Calculated properties

Compound & Symmetry & Case & Method & Result & lab value \\
\hline
trigonal ordered In$_{0.5}$Al$_{0.5}$P & #156 & -1.5% axial strain in the [0001] direction & HSE06 & theoretical bandgap 2.3 eV & In0.5Al0.5P (zincblende random alloy, F-43m): smallest direct gap = 2.6 eV (film, low-temperature optical absorption) \\
orthorhombic In$_{2}$RhY & #63 & under biaxial strain of +0.8% in the (100) plane & r²SCAN & volume per atom 22 Å³/atom & - \\
tetragonal CuIrZnZr & #119 & in the ZrIrPtZn lattice & r²SCAN & density of states N(E) averaged over approximately E$_{F}$ ± 0.2 eV 0.577 states/eV per atom; Fermi velocity averaged over the Fermi surface 3.282 10⁵ m/s; orientationally averaged unscreened plasma frequency 3.355 eV; intraband plasma frequency ω$_{p}$ (E ∥ ab) 3.373 eV; c-axis unscreened plasma energy 3.321 eV; directionally averaged resistivity–mean free path product 15.27 10⁻¹⁶ Ω m² & - \\
L10 MnNi & - & - & r²SCAN & volume per atom 12 Å³/atom & volume = 11.89 Å³/atom (diffraction) \\